DFT results

- ZrIrPt2 (P4/mmm), (111) surface: DFT-PBEsol work function 5.1 eV
- La3As2Se (Immm): DFT-r2SCAN surface energy of the lowest termination of the easiest face 0.63 J/m², work function of the lowest termination of the easiest face 2.72 eV
- LiSc5Hf2(AsO4)8 (I-42m), neutral Vac_O center, O-rich regime: DFT-r2SCAN formation energy 1.8 eV
- CaZnGe2N4 (I-4): DFT-r2SCAN volume 12 Å³ per atom
- wurtzite manganese(II) oxide: r²SCAN+U volume 13 Å³ per atom; vs experimental value: volume 13.26 Å³/atom (diffraction)
- Sr3CaCu9Zn12N3 (P4mm): DFT-r2SCAN formation energy -0.2 eV per atom
- SrCN2 (strontium cyanamide) (P63/mmc): the study of doping limits (r²SCAN, against HSE06's band edges) p-type doping limit above the valence-band top 1.24 eV, n-type doping limit below the conduction-band bottom -0.54 eV
- Sc3Co4Al (I4/mmm): DFT-r2SCAN shear modulus 70 GPa, Young's modulus 173 GPa
- GdScWO6 (P321): BEEF-vdW volume 13 Å³ per atom
- Ba3In4O9 (R32): DFT-r2SCAN depth of the self-trapped hole's level 1.48 eV, hole self-trapping energy 0.64 eV
- Ti13W2O32 (Pmm2): r²SCAN+U magnetic moment 0.0 μB per atom
- Mg2TiGeO6 (R3): DFT-HSE06 calculated band gap 5.0 eV
- half-Heusler HfCoAs(110) surface, spin polarisation off: DFT-r2SCAN surface energy 2.1 J/m²
- ZrAsP (Pmma): DFT-r2SCAN formation energy -1.0 eV per atom
- LuTa3O9 (P21/m): DFT-r2SCAN shear modulus 92 GPa, Young's modulus 231 GPa
- Ba2SmSbO6 (Fm-3m): DFT-r2SCAN formation energy -2.9 eV per atom